{"formula": "tetragonal ScGeSe2I", "sg": "I-4m2", "xc": "MACE-MPA-0 (machine-learned potential)", "remark": "without LO-TO splitting", "highest zone-center phonon [cm-1]": 242}
{"formula": "CsCl-type NiAl", "case": "-1% isotropic strain within the (001) plane", "xc": "MEAM (force field)", "lowest optical phonon at the zone centre (negative if imaginary) [cm⁻¹]": 306.7}
{"formula": "HfSnS2Se2", "case": "2D sheet, +2% in-plane uniaxial strain perpendicular to the shortest lattice vector", "xc": "r2SCAN", "transverse strain in the plane [%]": -0.411}
{"formula": "tetragonal ScBSe3", "sg": "I-4m2", "case": "+3% isotropic strain within the (001) plane", "xc": "PBE", "volume [Å³/atom]": 22}
{"formula": "monoclinic Ti2SiGe", "sg": "C2/m", "case": "+1% isotropic strain within the (001) plane", "xc": "PBE", "lowest optical phonon at the zone centre (negative if imaginary) [cm⁻¹]": 28.73}
{"formula": "rhombohedral Li2BiNbO6", "sg": "R3", "xc": "PET-MAD-S 1.6 (machine-learned potential)", "bulk modulus [GPa]": 123}
{"formula": "NiAs-type MgTe", "sg": "P63/mmc", "xc": "PET-OMat-S (machine-learned potential)", "bulk modulus [GPa]": 46}
{"formula": "orthorhombic SrCuOS", "sg": "Pmmm", "xc": "LDA", "mean Fermi velocity [10⁵ m/s]": 5.042}
{"formula": "Cd3ZnTe2Se2", "sg": "Cmm2", "xc": "PBEsol", "electron effective mass [m_e]": 0.06}
{"formula": "trigonal NbMoS3Se", "sg": "P3m1", "case": "1 GPa", "xc": "PBE+D3(BJ)", "density of states within about 0.2 eV of the Fermi level [states/eV per atom]": 0.462}
{"formula": "tetragonal MgVPCl", "sg": "P4/mmm", "xc": "PBE", "calculated band gap [eV]": 0.0}
{"formula": "Ca3H2I4", "sg": "I4/mmm", "case": "at 1.5 GPa", "xc": "PBE", "calculated band gap [eV]": 2.3}
{"formula": "trigonal Si2SnGe", "sg": "P31m", "case": "-2% isotropic strain within the (0001) plane", "xc": "PBE0", "calculated smallest direct gap [eV]": 1.863}
{"formula": "orthorhombic SiS2", "xc": "HSE06@PBE", "calculated smallest direct gap [eV]": 4.125}
{"formula": "HgTe", "sg": "P3221", "xc": "PBE+D3(BJ)-ATM+SOC", "hole mass (harmonic mean over directions) [m_e]": 0.923, "observed": "HgTe (zincblende, F-43m): hole mass 0.4 m_e (300 K)"}
{"formula": "tetragonal SiTe2", "sg": "I-42d", "xc": "HSE06@PBE", "calculated band gap [eV]": 1.3}
{"formula": "cubic Al4SbAs3", "sg": "P-43m", "xc": "LDA+SOC", "lowest optical phonon at the zone centre (negative if imaginary) [cm⁻¹]": 80.09}
{"formula": "trigonal VMoSSe3", "sg": "P3m1", "xc": "PBE+D3(BJ)", "calculated band gap [eV]": 0.0}
{"formula": "tetragonal perovskite SrHfO3", "xc": "PBEsol", "volume [Å³/atom]": 14}
{"formula": "2H-WSe2", "case": "-2.4% isotropic strain within the (0001) plane", "xc": "GW (G0W0 from PBE)", "calculated band gap [eV]": 1.3, "observed": "WSe2 (P63/mmc): band gap 1.2 eV (n-type)"}
{"formula": "tetragonal TaVO5", "sg": "I4mm", "xc": "PET-MAD-S 1.6 (machine-learned potential)", "volume [Å³/atom]": 17, "observed": "TaVO5 (Pnma): volume 16.19 Å³/atom (diffraction)"}
{"formula": "monoclinic Si", "sg": "C2/m", "xc": "PBE", "shortest distance from Si to another atom [Å]": 2.330}
{"formula": "orthorhombic RuCo7", "sg": "Cmm2", "xc": "LAK", "remark": "doubtful: it includes the strain energy of another functional's geometry", "formation energy [eV/atom]": 0.1}
{"formula": "rock-salt CsCl", "xc": "PBE+D3", "remark": "doubtful", "formation energy [eV/atom]": -2.3, "observed": "CsCl (Pm-3m): formation enthalpy -443.1 kJ/mol (298.15 K, evaluated thermochemical data)"}